## hexagonal WSi2, (11-20)-plane biaxial strain: +1%
HSE results
computed band gap: 0.45 eV
experiment: WSi2 (hexagonal, P6222): band gap 0.4 eV (film, resistivity vs temperature)

## Sr2HfPbO6 [I4/m]
SCAN results
computed smallest direct gap: 3.028 eV

## tetragonal WRu2Co intermetallic [P4/mmm]
rSCAN results
volume: 13.1 Å³ per atom

## hexagonal tantalum manganese aluminum arsenide (TaMn6Al3As3) [P-6m2], ε_biax = -3.6% in the (0001) plane, all other strains zero
GGA-PBEsol results
density of states within about 0.4 eV of the Fermi level: 0.839 states/eV per atom
spin polarisation near the Fermi level: 23.21 %
largest spin moment on one atom: 1.632 μB
energy relative to the unstrained cell: 49.86 meV/atom
mean in-plane stress, positive in tension: -16.66 GPa

## Sn3S5Se [P3m1]
r2SCAN+rVV10 results
mean electron mass: 0.41 electron masses

## tetrataenite (FeNi)
revPBE results
net moment: 1.68 μB per atom
experiment: FeNi (alloy, Fm-3m): saturation moment per atom 1.64 μB (magnetic induction)

## tetragonal Bi2O2Se [I4/mmm], (110)-plane biaxial strain: +2.4%
GGA-PBEsol results
remark: without LO-TO splitting
top optical phonon: 444 cm⁻¹

## K3VSi2O7 [Cmcm]
r²SCAN results
largest spin moment on one atom: 1.900 μB

## cubic Mn3Pt intermetallic [Pm-3m]
GGA-PBE results
remark: not the ground state
density of states within about 0.2 eV of the Fermi level: 1.125 states/eV per atom
mean Fermi velocity: 3.638 10⁵ m/s
spin polarisation near the Fermi level: 15.41 %
largest spin moment on one atom: 0.585 μB
experiment: ordered moment 3 μB (for Mn, give or take 0.3, at 77 K, by neutron diffraction, on a powder)

## tungsten telluride (WTe2), ultrathin sheet
PET-OMAD-S (machine-learned potential) results
mean in-plane Young's modulus of the sheet: 89.75 N/m

## NiAs2 [Pa-3], on the lattice of PtAs2
GGA-PBEsol results
density of states within about 0.4 eV of the Fermi level: 0.422 states/eV per atom

## RhCo [R-3m]
LDA results
remark: not the ground state
volume: 11.8 Å³ per atom

## orthorhombic yttrium scandium aluminum nitride (YScAlN3) [Imm2]
MACE-MPA-0+D3(BJ) (machine-learned potential) results
energy of formation: -1.59 eV per atom

## As2S3, ultrathin sheet, uniaxially strained in-plane by -1%, normal to a shortest lattice vector
SCAN results
electron affinity: 3.78 eV

## rhombohedral zirconium titanium nitride (Zr3TiN4) [R-3m]
LAK results
volume: 11.8 Å³ per atom

## monoclinic Zn2MgSeTe2 [Cm]
r²SCAN results
computed smallest direct gap: 1.470 eV

## cubic gallium scandium nitride (GaSc3N4) [P-43m], lattice parameters set to GaY3N4 values
HSE results
computed smallest direct gap: 2.556 eV

## cubic magnesium cadmium oxide (Mg3CdO4) [Pm-3m]
GW (G0W0 from PBE) results
computed smallest direct gap: 4.908 eV

## cubic nickel nitride (Ni4N) [Pm-3m]
PET-OMat-S (machine-learned potential) results
lowest optical phonon at the zone centre (negative if imaginary): 116.2 cm⁻¹

## CuC2N2Se2, ultrathin sheet
LDA results
energy of formation: 0.41 eV per atom

## cubic magnesium zinc aluminum oxide (MgZnAl4O8) [F-43m]
GGA-PBE results
Poisson's ratio (Hill average): 0.272
longitudinal speed of sound in a polycrystal: 8.963 km/s
transverse speed of sound in a polycrystal: 5.015 km/s
elastic Debye temperature: 778.1 K

## tetragonal Cs3BrI2 [P4/mmm], (001)-plane biaxial strain: +1%
LDA results
mean electron mass: 0.28 electron masses

## tetragonal scandium niobium oxide (ScNbO4) [P-4m2]
GGA-PBEsol results
energy of formation: -3.04 eV per atom

## thortveitite-type In2Ge2O7 [C2/m], -2.4% strain applied along the [001] axis
PBE+D3 results
computed smallest direct gap: 2.003 eV
experiment: unstrained In2Ge2O7 (C2/m): band gap 4.43 eV